First-principles data

Task: estimate the DFT-HSE06 result for F2FeO2Pb2 (space group I4/mmm).
Answer: volume 15.7 Å³/atom

Task: estimate the MACE-MPA-0 (machine-learned potential) result for BiBrCa4S2 (space group I4/mmm).
Answer: volume 27.7 Å³/atom

Q: What does DFT-HSE06 give for Rb2SrMgBi2 (space group P-4m2)?
A: The volume is 41.8 Å³/atom.

Q: What does r²SCAN+SOC give for C4HfNbTa2 (space group Pmm2)?
A: The volume is 11.4 Å³/atom.

Q: What does DFT-r2SCAN give for AuLaYZn (space group P4mm)?
A: The volume is 24.6 Å³/atom.

Q: What does PET-OMat-S (machine-learned potential) give for MgFe2O3 (space group C2/m) (at 4.5 GPa) (remark: not the ground state; doubtful)?
A: The volume is 10.0 Å³/atom.

Q: What does DFT-PBEsol give for GeMg6O8 (space group Fm-3m)?
A: The volume is 9.9 Å³/atom.

Task: estimate the HISS+SOC result for CdSe3TeZn3 (space group Pmm2) (+2.4% uniaxial strain along [010]).
Answer: volume 25.7 Å³/atom

Task: estimate the vdW-DF2 result for BaO3Sb (space group P-1).
Answer: volume 16.5 Å³/atom

Task: estimate the DFT-r2SCAN result for B2Co2La (space group I4/mmm) (-2% biaxial strain in the (001) plane).
Answer: volume 12.9 Å³/atom

Q: What does PET-MAD-S 1.6 (machine-learned potential) give for CInNbTa (space group P-6m2)?
A: The volume is 15.7 Å³/atom.

Q: What does MACE-MPA-0 (machine-learned potential) give for LiTaIrAl (space group F-43m) (at 12 GPa)?
A: The volume is 13.8 Å³/atom.

Task: estimate the mBEEF result for TaW2ReP4 (space group P-6m2).
Answer: volume 14.3 Å³/atom

Task: estimate the optB86b-vdW result for Ga2Sb (space group P63/mmc).
Answer: volume 22.2 Å³/atom

Task: estimate the vdW-DF-cx result for nitrogen (space group Cmcm).
Answer: volume 17.9 Å³/atom

Q: What does DFT-r2SCAN give for Sc3SeTe2 (space group P-3m1)?
A: The volume is 23.7 Å³/atom.

Q: What does DFT-PBEsol give for In3Ti (space group I4/mmm)?
A: The volume is 20.5 Å³/atom.

Q: What does HSE12s+SOC give for Na2Ag2TiS4 (space group C222)?
A: The volume is 24.8 Å³/atom.

Task: estimate the LAK result for InSi2Zr (space group P4/mmm).
Answer: volume 18.7 Å³/atom

Q: What does rSCAN give for AuILi2 (space group Fm-3m)?
A: The volume is 22.2 Å³/atom.

Task: estimate the SCAN result for wurtzite cadmium telluride (-1% uniaxial strain along [0001]).
Answer: volume 34.7 Å³/atom
Measurements on unstrained CdTe (F-43m) find a volume of 34.01 Å³/atom (diffraction).

Task: estimate the DFT-PBEsol result for In2NPt6 (space group Fm-3m).
Answer: volume 15.3 Å³/atom

Task: estimate the PET-OMAD-S (machine-learned potential) result for CaCl3SbSr2 (space group P4/mmm).
Answer: volume 32.6 Å³/atom

Task: estimate the DFT-HSE06 result for CoNi3Pd2 (space group P2/m) (remark: doubtful).
Answer: volume 13.0 Å³/atom

Task: estimate the DFT-r2SCAN result for CdMgSe2 (space group P-4m2) (-2.4% biaxial strain in the (001) plane).
Answer: volume 27.1 Å³/atom

Task: estimate the PET-OMAD-S (machine-learned potential) result for ScGe (space group Cmcm).
Answer: volume 18.5 Å³/atom

Task: estimate the DFT-HSE06 result for MgN4SnY2 (space group I-42m).
Answer: volume 16.1 Å³/atom

Q: What does DFT-PBEsol give for Ge8PbSi3 (space group P3m1) (at 2 GPa)?
A: The volume is 22.6 Å³/atom.

Task: estimate the DFT-r2SCAN result for Ir3Pt (space group R-3m).
Answer: volume 14.5 Å³/atom

Q: What does DFT-PBEsol give for HfTaNb2C4 (space group Cmmm)?
A: The volume is 11.3 Å³/atom.

Q: What does DFT-HSE06 give for Al2GaInN2Sb2 (space group Pm)?
A: The volume is 19.5 Å³/atom.

Task: estimate the DFT-r2SCAN result for ZrTiCo2Cu2In2 (space group P-4m2) (-1.6% biaxial strain in the (110) plane).
Answer: volume 14.8 Å³/atom